Calculated properties

| compound | symmetry | system | expt. | theory | remark | result |
|---|---|---|---|---|---|---|
| intermetallic ScPt2Ga | P4/mmm, #123 | - | - | hybrid DFT (HSE06) | - | calculated VBM–CBM gap 0.00 eV |
| CSe2 | P42/mnm | at 1 GPa | - | HLE17 | - | calculated VBM–CBM gap 2.37 eV |
| manganese aluminum silicide (Mn2AlSi) | I4/mmm, #139 | spin-restricted | - | DFT (r2SCAN) | - | N(E) within ~0.4 eV of EF 1.412 states/eV per atom; total energy relative to the ferromagnetically initialized calculation 575.7 meV per Mn atom |
| C14H16Cu2N8S4 | P-1, #2 | - | - | HLE16 | - | magnetic moment per atom 0.05 μB/atom |
| BiInSb2Te6 | Imm2, #44 | +2.4% [001]/[010] shear strain | - | DFT (r2SCAN) | - | calculated VBM–CBM gap 0.00 eV |
| hafnium disulphide (HfS2) | P-3m1, #164 | at the lattice parameters of HfSe2 | - | rev-vdW-DF2 | - | electron band mass 0.72 m₀ |
| BN | Fmm2 | +1.5% shear strain between [100] and [010] | - | DFT (LDA) | - | electron band mass 0.45 m₀ |
| NaFeH3 | P63/mmc | spins 90° spiral | - | DFT (LDA) | doubtful: the result may have an error that comes from the set-up or the analysis | maximum spin magnetic moment on a single atom 0.000 μB |
| intermetallic SrMg6Al2 | P4/mmm, #123 | +1.5% (001) biaxial strain, out-of-plane dimension fixed | - | hybrid DFT (HSE06) | - | calculated VBM–CBM gap 0.00 eV |
| LaCrCl2F4 | I4/mmm, #139 | FM spin arrangement | - | BLYP | - | maximum spin magnetic moment on a single atom 2.787 μB |
| Ti3GaN | Cmcm | - | - | HSE12s | - | mean atomic volume 13.3 A^3/atom |
| potassium mercury fluoride (KHgF3) | Pm-3m, #221 | - | - | HSE12s | - | calculated VBM–CBM gap 2.75 eV |
| intermetallic RuPtCoAl3 | P4mm, #99 | under biaxial strain of -1.5% in the (001) plane | - | DFT (r2SCAN) | - | N(E) within ~0.2 eV of EF 0.293 states/eV per atom; spin polarization near the Fermi level 8.34 %; maximum spin magnetic moment on a single atom 0.606 μB |
| C5H8BrIN2OTe | P-1 | - | - | rVV10 | doubtful | hole eff. mass (directional harmonic avg.) 3.439 m₀ |
| Zr3S5Te | P3m1, #156 | - | - | TM | - | N(E) within ~0.2 eV of EF 0.218 states/eV per atom |
| cesium copper zirconium telluride (Cs2Cu2ZrTe4) | C222, #21 | - | - | hybrid DFT (HSE06) | - | calculated minimum direct band gap 2.394 eV |
| anatase (titania) | - | -1.5% uniaxial deformation along [100] | unstrained TiO2 (anatase, I41/amd): band gap = 3.28 eV (commercial powder, 9 m2/g) | hybrid DFT (HSE06) | - | calculated VBM–CBM gap 3.80 eV |
| zirconium silicide (Zr5Si4) | R-3m, #166 | under biaxial strain of +0.75% in the (0001) plane | - | PET-OMAD-S (machine-learned potential) | - | mean atomic volume 19.7 A^3/atom |
| C32H34N2O2S2 | P-1, #2 | at 3 GPa | C32H34N2O2S2 (P-1) at ambient pressure: volume = 9.44 Å³/atom (173 K, diffraction) | HSE06+D3(BJ) | doubtful: the cell isn't fully relaxed | mean atomic volume 7.7 A^3/atom |
| Ga4Al3Sb4As3 | Imm2, #44 | - | - | DFT (PBEsol) | - | S-wave velocity of the polycrystalline material 2.630 km/s; Debye characteristic temperature from elastic data 293.1 K; hole eff. mass (directional harmonic avg.) 0.094 m₀ |
| HfMgTi2Bi2 | I4mm | - | - | HSEsol | - | calculated VBM–CBM gap 0.00 eV |
| Rb2PbS2 | Ibam | - | - | DFT (PBEsol) | - | formation energy -0.83 eV per atom |
| lanthanum telluride (La3Te4) | R-3m, #166 | - | - | hybrid DFT (HSE06) | - | N(E) within ~0.2 eV of EF 0.294 states/eV per atom |
| B1 indium(III) arsenide | - | at the lattice parameters of InP | unstrained InAs (F-43m): Poisson's ratio = 0.28 (polycrystal), longitudinal speed of sound = 4.28 km/s, transverse speed of sound = 2.35 km/s, Debye temperature = 249 K (bulk value) | HSEsol | - | C44 24.26 GPa; ν_VRH 0.344; longitudinal sound velocity vl (polycrystalline) 4.830 km/s; S-wave velocity of the polycrystalline material 2.358 km/s; Debye characteristic temperature from elastic data 290.3 K |
| ordered Sn0.5Ge0.5Se | C2/m, #12 | +2% uniaxial deformation along [0001] | - | B1WC | - | calculated minimum direct band gap 0.616 eV |
| barium calcium mercury phosphide (BaCaHgP2) | P1, #1 | P1-type order, 50% pairs of dissimilar atoms | - | DFT (PBEsol) | - | mean atomic volume 26.3 A^3/atom |
| intermetallic NbMoRu2Co2 | Cm, #8 | -1.5% (001) biaxial strain, out-of-plane dimension fixed | - | DFT (r2SCAN) | - | average nearest-neighbour interatomic distance 2.544 Å; smallest first-neighbour distance of niobium 2.533 Å; d_max from Nb to its first coordination shell 2.950 Å |
| CuAu2In2 | P-3m1 | - | - | DFT (r2SCAN) | - | mass density 11.55 g/cm³; average nearest-neighbour interatomic distance 2.767 Å; lattice parameter a 4.502 Å; cell length c 5.626 Å; average distance from the Cu site to its 6 nearest neighbors 2.751 Å |
| C4I4S3 | P-1, #2 | - | - | DFT (LDA) | doubtful: it includes the strain energy of another functional's geometry | formation energy 0.15 eV per atom |
| barium copper tin germanide (BaCu2SnGe) | I4mm, #107 | under biaxial strain of +2.4% in the (001) plane | - | DFT (PBEsol) | - | N(E) within ~0.2 eV of EF 0.440 states/eV per atom; E(ε) − E(0) 8.719 meV atom⁻¹; avg. in-plane stress (+ = tension) 2.635 GPa |
| C12H14N4O6Zn | P-1, #2 | - | - | PBEsol+D3 | doubtful: it includes the strain energy of another functional's geometry | formation energy -0.51 eV per atom |
| intermetallic LiNbRhTl | F-43m, #216 | - | - | DFT (PBEsol) | - | compression modulus 150 GPa |